First-principles data

Calculations on ScLiGaAl (Pmmm, No. 47) with GGA-PBEsol yield a computed energy band gap of 0.00 eV.
Calculations on ReB2-type ruthenium diboride (+1% uniaxial strain parallel to [0001]) with HSE yield a computed energy band gap of 0.00 eV. Experimentally, unstrained RuB2 (orthorhombic layered, puckered boron honeycomb, Pmmn) has a band gap of 0 eV (metallic, no gap).
With evGW0@PBEsol, we obtain for MgCd$_{2}$HgSSe$_{3}$ (Pm, No. 6) a computed energy band gap of 1.26 eV.
With WC, we obtain for Pb5SnTe6 (C2/m) (+2.25% biaxial strain in the (100) plane) a computed energy band gap of 0.32 eV.